First-principles data

edgarbaileyite (Hg6O7Si2), -1% uniaxial strain along [010]; PBEsol; cell parameter a: 11.80 Å; lattice parameter b: 7.542 Å; unit cell dimension c: 6.088 Å; ρ: 9.028 g/cm³; average nearest-neighbor distance: 1.838 Å; distance from silicon to the closest atom in its first coordination shell: 1.624 Å; vs lab value: Hg6O7Si2 (C2/m): a = 11.725, b = 7.698, c = 5.967 Å (Guinier X-ray powder diffraction, on the paper's own axes); unstrained Hg6O7Si2 (edgarbaileyite, C2/m): density 9.11 g/cm³ (calculated from cell data, X-ray cell)
In4Al2As3Sb3 (space group P3m1), -0.8% uniaxial strain along [11-20]; PBEsol; cell parameter a: 4.380 Å; unit cell dimension c: 21.44 Å; ρ: 5.172 g/cm³; average nearest-neighbor distance: 2.628 Å; distance from antimony to the closest atom in its first coordination shell: 2.662 Å; longest Sb–X distance (X = first-shell neighbor): 2.832 Å
InCuO (space group P4322); r2SCAN; cell parameter a: 4.794 Å; unit cell dimension c: 9.457 Å; ρ: 5.941 g/cm³; average nearest-neighbor distance: 1.999 Å; distance from copper to the closest atom in its first coordination shell: 1.819 Å; longest Cu–X distance (X = first-shell neighbor): 1.819 Å
monoclinic CGe2Si2Sn (space group Cm, #8); r2SCAN; cell parameter a: 12.56 Å; lattice parameter b: 3.682 Å; unit cell dimension c: 5.381 Å; ρ: 4.875 g/cm³; average nearest-neighbor distance: 2.139 Å; β angle of the conventional unit cell: 114.6 °
orthorhombic AsCd (space group Pbca, #61), -0.8% biaxial strain in the (001) plane; PBEsol; cell parameter a: 5.913 Å; lattice parameter b: 7.757 Å; unit cell dimension c: 8.082 Å; ρ: 6.714 g/cm³; average nearest-neighbor distance: 2.539 Å; distance from cadmium to the closest atom in its first coordination shell: 2.624 Å; vs lab value: AsCd (Pbca): a = 5.993, b = 7.819, c = 8.011 Å (powder, X-ray diffraction, on the paper's own axes); unstrained AsCd (orthorhombic, Pbca): density 6.63 g/cm³
tetragonal CdSe2Sn (space group P4/mmm, #123), +2.4% uniaxial strain along [001]; r2SCAN; cell parameter a: 4.120 Å; unit cell dimension c: 5.980 Å; ρ: 6.364 g/cm³; average nearest-neighbor distance: 2.914 Å; distance from selenium to the closest atom in its first coordination shell: 2.914 Å; longest Se–X distance (X = first-shell neighbor): 2.990 Å
tetragonal Ni (nickel) (space group I4/mmm, #139); PBE; cell parameter a: 2.488 Å; unit cell dimension c: 3.500 Å
trigonal Ga2In2Se3Te (space group P3m1, #156), -4.5% biaxial strain in the (0001) plane; PBE+D3(BJ); cell parameter a: 3.789 Å; unit cell dimension c: 16.95 Å; ρ: 5.780 g/cm³; average nearest-neighbor distance: 2.566 Å; distance from gallium to the closest atom in its first coordination shell: 2.485 Å; longest Ga–X distance (X = first-shell neighbor): 2.611 Å